Compound, Symmetry, Case, Method, Volume [Å³/atom], measured
CaYAgSSe2, "Cmcm, No. 63", -, PET-MAD-S 1.6+D3(BJ) (machine-learned potential), 23, -
BeZn2CdSeTe3, Pm, at 8 GPa, DFT-r2SCAN, 24, -
Ti2HfSn, "Cmcm, No. 63", -, r²SCAN+SOC, 19, -
RbNaS, "P4/nmm, No. 129", uniaxial strain ∥ [001]: +0.5%, PBEsol+D3(BJ), 26, unstrained RbNaS (P4/nmm): volume = 27.78 Å³/atom (diffraction)